crystal	space group	system	functional	remark	volume [Å³/atom]	experiment
1T-chromium ditelluride	-	-	LDA	-	23	-
GaAlO3	R3c	-	PBEsol	-	9	-
Sn$_{2}$NiCdN$_{4}$	I$\bar{4}$, no. 82	superlattice with a 1 + 1 repeat	PBEsol	-	14	-
SnGeSi$_{6}$	I$\bar{4}$, no. 82	superlattice with a 1 + 1 repeat	HSE06	-	22	-
Pb2Sn4S4TeSe	Cm	2 + 2 superlattice	PBEsol	-	27	-
InSnBi	P3m1	-	mBEEF	-	28	-
SnCoMnZr	F$\bar{4}$3m, no. 216	-	PET-OMat-S (machine-learned potential)	-	15	-
Ir$_{3}$Ta	P6$_{3}$/mmc, no. 194	-	r²SCAN	-	15	Ir3Ta (Pm-3m): volume = 14.67 Å³/atom (diffraction)
PtCoHf$_{2}$	P2$_{1}$/m, no. 11	-	r²SCAN	-	17	-
Mg$_{2}$Si (magnesium silicide)	Fm$\bar{3}$m, no. 225	-	HSE06	-	21	volume = 21.34 Å³/atom (diffraction)
IrPtAl2	R-3m	2 + 2 superlattice	r²SCAN	-	14	-
PdNiSc$_{2}$	P4/mmm, no. 123	superlattice with a 2 + 2 repeat	SevenNet-l3i5 (machine-learned potential)	-	17	-
MnCuNaTeSe	P3m1, no. 156	superlattice with a 1 + 1 repeat	BEEF-vdW	-	24	-
half-Heusler PtTmSb	-	-	HSE12	doubtful: the cells may be in different spin or electronic states, so their differences needn't come from the stated change	23	-
Cd$_{6}$Zr	Fm$\bar{3}$m, no. 225	-	PBEsol	-	23	-
Al$_{2}$CuRu$_{2}$	I4mm, no. 107	-	r²SCAN	-	13	-